Computed values

compound & space group & case & theory & remark & result & measured \\
\hline
Ho2MgTiO6 & P21/c, monoclinic & - & DFT-HSE06 & 4f moments left out & net magnetic moment 0.00 μB/atom & - \\
Y6Pd2Zn & Immm, orthorhombic & neutral V_{Zn} defect & DFT-r2SCAN & - & change of the net moment by a vacancy 0.00 μB & - \\
Ga4SnBi2Te & I-42m, tetragonal & - & r2SCAN+rVV10 & - & density 6.42 g/cm³; cohesive energy 2.98 eV/atom; states at Fermi level 0.00 per eV per atom & - \\
thortveitite-type Mg2As2O7 & - & - & DFT-HSE06 & - & theoretical least direct gap 5.58 eV; density 3.96 g/cm³; energy above competing phases -4 meV/atom & density = 4.004 g/cm³ (thortveitite type, X-ray density) \\
NaY4Cu3W8O32 & C2 & - & DFT-HSE06 & - & net magnetic moment 0.00 μB/atom & - \\
CaIrO3-type NaMgF3 & - & - & r2SCAN+rVV10 & - & formation energy -3.52 eV/atom & NaMgF3 (Pnma): formation enthalpy = -1702 kJ/mol (powder, 298 K, precipitation calorimetry) \\
BiGa3Se2 & I4/mmm, tetragonal & (211) surface plane & RPBE & perhaps lowered by a distortion & surface energy 0.08 J/m2 & - \\
Zr3Zn3N & Fd-3m & (110) surface & DFT-r2SCAN & - & surface energy 1.93 J/m2 & - \\
Ag2CdSiS4 & I-42m & - & DFT-r2SCAN & - & binding energy of a hydrogen-like donor 40.8 meV; orbital radius of a hydrogen-like donor 19.9 Å; static permittivity that screens a point charge 8.9 & - \\
SrGd2O4 & Pnma, orthorhombic & - & r2SCAN (on a learned potential's structures, which DFT didn't relax again where its forces were small, with any size correction from that potential's own relaxations) & here with no correction for the supercell's size & migration barrier for O by vacancies along the easiest path 0.62 eV & - \\
K6PtSb2 & R-3m, rhombohedral & (01-12) surface plane & r2SCAN+rVV10 & perhaps lowered by a distortion & surface energy 0.33 J/m2 & - \\
NiCuAl & P-3m1 & - & DFT-r2SCAN & - & volume 11.7 Å³/atom & - \\
ordered Bi2Te2.5Se0.5 & C2/m, monoclinic & - & r2SCAN+rVV10 & - & volume 35.1 Å³/atom & - \\
SrSc2O4 & Pnma & - & DFT-r2SCAN & - & bulk modulus 155 GPa & - \\
Ca(OH)Cl & P63mc & - & DFT-HSE06 & - & theoretical band gap 6.98 eV & - \\
orthorhombic LaInO3 & Pnma, orthorhombic & - & r2SCAN, Reuss's bound at 300 K & - & Reuss bulk modulus at 300 K by r2SCAN 152.0 GPa & - \\
AgCuGa2O4 & P-6m2 & (11-20) surface & RPBE & on (11−20), next to Ag & barrier to splitting gaseous H2 in RPBE 0.562 eV; transition-state energy for splitting H2 in RPBE 0.56 eV & - \\
In5Bi2Te & I4/mcm, tetragonal & (112) surface plane & r2SCAN+rVV10 & - & work function 4.20 eV & - \\
Pr2Te4O11 & C2/c, monoclinic & (001) surface plane & band alignment (HSE06, as a correction to r2SCAN) & 4f levels left out & barrier for electrons from InP by HSE06 2.71 eV; barrier for holes from InP by HSE06 0.70 eV; limiting barrier from InP by HSE06 at the most stable face 0.70 eV & - \\
antiperovskite Sc3AlC & Pm-3m, cubic & - & DFT-r2SCAN & - & density 3.16 g/cm³; energy above competing phases -145 meV/atom; cohesive energy 5.35 eV/atom; states at Fermi level 0.09 per eV per atom & - \\
tetragonal spinel CuCr2O4 & - & - & DFT-r2SCAN & - & volume 10.1 Å³/atom & volume = 10.13 Å³/atom (295 K, diffraction) \\
LiZn2GaSe4 & I-42m, tetragonal & - & r2SCAN+rVV10 & - & volume 22.6 Å³/atom & - \\
CsGdSiS4 & P212121, orthorhombic & - & DFT-HSE06 & - & theoretical band gap 3.93 eV & - \\
SrCuP & P63/mmc, hexagonal & - & r2SCANh & - & volume 20.7 Å³/atom & - \\
Fe5Ni & Cmmm, orthorhombic & - & r2SCAN+rVV10 & - & shear modulus 82 GPa; Young's modulus 214 GPa & - \\
CaLaCo4As4 & P4/mmm & - & DFT-r2SCAN & the magnetic order is undecided & net magnetic moment 0.38 μB/atom & - \\
Sr2La2O5 & Cmce, orthorhombic & - & DFT-r2SCAN & - & bulk modulus 109 GPa & - \\
orthorhombic BeSiN2 & - & - & DFT-r2SCAN & - & formation energy -1.40 eV/atom & - \\
Hg7In32CrSe24 & P1, triclinic & - & r2SCAN+rVV10 & the magnetic order is undecided & largest atomic moment 3.51 μB; magnetisation 0.02 T; size of the spin polarisation at Fermi level 12 %; lead of parallel spins over the best other order 0.0 meV per magnetic atom & - \\
RbCu2VS4 & Ama2, orthorhombic & - & DFT-r2SCAN & - & electrons' distance to the next band at their edge 0.05 eV; holes' least distance to the next band, among the states near their edge 0.01 eV; hole mass in the lightest direction 1.08 mₑ; hole mass in the heaviest direction 7.20 mₑ; distance from the holes' edge to the other spin's 0.00 eV; holes' distance to the next band at their edge 0.08 eV & - \\
AgCd2AlTe4 & I-42m & (001) surface, slab: large & the study of adsorption in HSE06 (starting from r2SCAN+rVV10's structures) & - & adsorption energy of CO by HSE06 -0.03 eV & - \\
HfTiB4 & P6/mmm & (10-12) surface & DFT-r2SCAN & - & work function 4.36 eV & - \\